DFT results

monoclinic C8H10Mn3N8O10 (space group P21/c) by r2SCAN+rVV10 (remark: without LO-TO splitting) => maximum zone-center phonon frequency (no LO-TO splitting) 3527 cm^-1
Hf2Ni (space group I4/mcm) by r²SCAN (remark: without LO-TO splitting) => maximum zone-center phonon frequency (no LO-TO splitting) 213 cm^-1
ScPoBr (space group Pmmn) by r2SCAN+rVV10 (remark: without LO-TO splitting) => maximum zone-center phonon frequency (no LO-TO splitting) 251 cm^-1
tetragonal La2Zn2SbAsO2 (space group P4mm) by r²SCAN (remark: without LO-TO splitting) => maximum zone-center phonon frequency (no LO-TO splitting) 409 cm^-1
rhombohedral Ba3Bi2O8 (space group R-3m) by r²SCAN (remark: has imaginary modes; without LO-TO splitting) => maximum zone-center phonon frequency (no LO-TO splitting) 685 cm^-1
tetragonal KLaTiO4 (space group P4/nmm) by r²SCAN (remark: without LO-TO splitting) => maximum zone-center phonon frequency (no LO-TO splitting) 880 cm^-1
rhombohedral Al2CO (aluminium monoxycarbide) (space group R-3m) by r²SCAN (remark: without LO-TO splitting) => maximum zone-center phonon frequency (no LO-TO splitting) 786 cm^-1
CsGd2Ag3Te5 (space group Cmcm) by r2SCAN+rVV10 (remark: without LO-TO splitting) => maximum zone-center phonon frequency (no LO-TO splitting) 151 cm^-1
double perovskite Y2CoMnO6 by r2SCAN+U (remark: without LO-TO splitting) => maximum zone-center phonon frequency (no LO-TO splitting) 626 cm^-1 [experimental value: highest zone-centre phonon 634 cm⁻¹ (polycrystal, 10 K, Raman)]
CaMn7O12 (space group Im-3) by r2SCAN+U (remark: without LO-TO splitting) => maximum zone-center phonon frequency (no LO-TO splitting) 592 cm^-1
monoclinic Sr2LaPtO6 (space group P21/c) by r²SCAN (remark: without LO-TO splitting) => maximum zone-center phonon frequency (no LO-TO splitting) 693 cm^-1
tetragonal Ag2CdSiTe4 (space group I-42m) by r2SCAN+rVV10 (remark: without LO-TO splitting) => maximum zone-center phonon frequency (no LO-TO splitting) 352 cm^-1
Co3O4 (space group Fd-3m) by r2SCAN+U (remark: without LO-TO splitting) => maximum zone-center phonon frequency (no LO-TO splitting) 711 cm^-1 [experimental value: highest zone-centre phonon 691 cm⁻¹ (normal cubic spinel, Raman)]
NaLuP2S6 (space group P-1) by r²SCAN (remark: without LO-TO splitting) => maximum zone-center phonon frequency (no LO-TO splitting) 624 cm^-1
orthorhombic KY2CuS4 (space group Cmcm) by r²SCAN (remark: without LO-TO splitting) => maximum zone-center phonon frequency (no LO-TO splitting) 338 cm^-1
orthorhombic MoN (molybdenum mononitride) (space group Pnma) by r²SCAN (remark: has imaginary modes; without LO-TO splitting) => maximum zone-center phonon frequency (no LO-TO splitting) 648 cm^-1
monoclinic CaLa2RhO6 (space group P21/c) by r²SCAN (remark: without LO-TO splitting) => maximum zone-center phonon frequency (no LO-TO splitting) 643 cm^-1
BiFeOTe2 (space group P1) by r²SCAN (remark: has imaginary modes; without LO-TO splitting) => maximum zone-center phonon frequency (no LO-TO splitting) 458 cm^-1
rhombohedral Rb2TiTeO6 (space group R3) by r²SCAN (remark: without LO-TO splitting) => maximum zone-center phonon frequency (no LO-TO splitting) 681 cm^-1
orthorhombic Ag3PSe4 (space group Pmn21) by r²SCAN (remark: without LO-TO splitting) => maximum zone-center phonon frequency (no LO-TO splitting) 417 cm^-1
rhombohedral MgTiF6 (magnesium fluorotitanate) (space group R-3) by r²SCAN (remark: without LO-TO splitting) => maximum zone-center phonon frequency (no LO-TO splitting) 666 cm^-1
AgScF4 (space group P21/c) by r²SCAN (remark: without LO-TO splitting) => maximum zone-center phonon frequency (no LO-TO splitting) 558 cm^-1
rhombohedral ordered ZnTe0.25Se0.75 (space group R3m) by r2SCAN+rVV10 (remark: without LO-TO splitting) => maximum zone-center phonon frequency (no LO-TO splitting) 239 cm^-1
tetragonal Fr2PdCl5 (space group P4/mmm) by r2SCAN+rVV10 (remark: without LO-TO splitting) => maximum zone-center phonon frequency (no LO-TO splitting) 315 cm^-1
rhombohedral Mg2Cr3VS8 (space group R-3m) by r²SCAN (remark: without LO-TO splitting) => maximum zone-center phonon frequency (no LO-TO splitting) 381 cm^-1
cubic Li13P4N10Br3 (space group Fm-3m) by r²SCAN (remark: has imaginary modes; without LO-TO splitting) => maximum zone-center phonon frequency (no LO-TO splitting) 1162 cm^-1
AlB2-type YB2 (space group P6/mmm) by r²SCAN (remark: without LO-TO splitting) => maximum zone-center phonon frequency (no LO-TO splitting) 613 cm^-1
tetragonal Sr2ZrF8 (space group I-42m) by r²SCAN (remark: has imaginary modes; without LO-TO splitting) => maximum zone-center phonon frequency (no LO-TO splitting) 582 cm^-1
trigonal LuCuS2 (space group P3m1) by r²SCAN (remark: without LO-TO splitting) => maximum zone-center phonon frequency (no LO-TO splitting) 347 cm^-1
orthorhombic Cs2NaScP2 (space group Ibam) by r2SCAN+rVV10 (remark: without LO-TO splitting) => maximum zone-center phonon frequency (no LO-TO splitting) 340 cm^-1
tetragonal SrTiN2 (space group P4/nmm) by r²SCAN (remark: without LO-TO splitting) => maximum zone-center phonon frequency (no LO-TO splitting) 824 cm^-1
tetragonal LaScO2S (space group P4mm) by r²SCAN (remark: without LO-TO splitting) => maximum zone-center phonon frequency (no LO-TO splitting) 490 cm^-1